PBE gives Ti (P6/mmm) (ε_biax = +2% in the (10-10) plane) (remark: without LO-TO splitting) a highest phonon wavenumber at q = 0 (without LO–TO splitting) of 209 cm-1. PET-OMat-S (machine-learned potential) gives GaAuTe2 (R3m) (remark: without LO-TO splitting) a highest phonon wavenumber at q = 0 (without LO–TO splitting) of 192 cm-1. PBEsol predicts that ZnCuS2 (P3m1) (ε_biax = +1% in the (0001) plane) (remark: without LO-TO splitting) has a highest phonon wavenumber at q = 0 (without LO–TO splitting) of 325 cm-1. GFN1-xTB (tight binding) gives Ge5Si3 (P3m1) (remark: without LO-TO splitting) a highest phonon wavenumber at q = 0 (without LO–TO splitting) of 332 cm-1. MEAM (force field) gives Co2FeMn (I-4m2) (remark: not the ground state; without LO-TO splitting) a highest phonon wavenumber at q = 0 (without LO–TO splitting) of 261 cm-1. PET-OMAD-S (machine-learned potential) predicts that InBN2 (R3m) (remark: without LO-TO splitting) has a highest phonon wavenumber at q = 0 (without LO–TO splitting) of 1148 cm-1. optB86b-vdW predicts that galena (PbS) (Fm-3m) (ε_biax = -1.5% in the (001) plane) (remark: without LO-TO splitting) has a highest phonon wavenumber at q = 0 (without LO–TO splitting) of 99 cm-1. Experiment gives unstrained PbS (Fm-3m) a highest zone-centre phonon of 65.04 cm⁻¹ (300 K, zone-centre TO phonon). EAM (force field) predicts that CuTi (P4/nmm) (ε_biax = -1.5% in the (001) plane) (remark: without LO-TO splitting) has a highest phonon wavenumber at q = 0 (without LO–TO splitting) of 273 cm-1. r2SCAN predicts that InSc3N4 (I4/mmm) (remark: without LO-TO splitting) has a highest phonon wavenumber at q = 0 (without LO–TO splitting) of 532 cm-1. PET-OMat-S+D3(BJ) (machine-learned potential) gives BiSb3Se3Te3 (R3m) (remark: without LO-TO splitting) a highest phonon wavenumber at q = 0 (without LO–TO splitting) of 188 cm-1. PET-OMat-S (machine-learned potential) predicts that Ni2Co4Ru (Cm) (remark: without LO-TO splitting) has a highest phonon wavenumber at q = 0 (without LO–TO splitting) of 259 cm-1. PBE gives AlB2-type TiB2 (+3.38% shear, axes [0001] and [1-100]) (remark: without LO-TO splitting) a highest phonon wavenumber at q = 0 (without LO–TO splitting) of 884 cm-1. MACE-MPA-0 (machine-learned potential) gives Co4WTi (F-43m) (remark: without LO-TO splitting) a highest phonon wavenumber at q = 0 (without LO–TO splitting) of 356 cm-1. LDA gives zinc-blende HgSe (F-43m) (ε_biax = +1.2% in the (001) plane) (remark: without LO-TO splitting) a highest phonon wavenumber at q = 0 (without LO–TO splitting) of 137 cm-1. In the lab, unstrained HgSe (F-43m) shows a highest zone-centre phonon of 132 cm⁻¹ (far-infrared reflectivity). PET-OMat-S (machine-learned potential) gives zinc-blende GaN (F-43m) (remark: without LO-TO splitting) a highest phonon wavenumber at q = 0 (without LO–TO splitting) of 513 cm-1. Measurements on it find a highest zone-centre phonon of 552 cm⁻¹. LDA gives ZnPbSe2 (P6_3mc) (remark: without LO-TO splitting) a highest phonon wavenumber at q = 0 (without LO–TO splitting) of 248 cm-1.